Computed values

## monoclinic K2H2Te (C2/c)
DFT-r2SCAN results
cell volume per atom: 28 A^3/atom

## MnFe3B4 (C2/c)
DFT-PBEsol results
calculated band gap: 0.0 eV

## tetragonal BaLa5O8 (I-4)
DFT-HSE06 results
cell volume per atom: 16 A^3/atom

## anatase (TiO2), -2% biaxial strain in the (001) plane
DFT-PBEsol results
cell volume per atom: 11 A^3/atom
expt.: unstrained TiO2 (I41/amd): volume 11.36 Å³/atom (diffraction)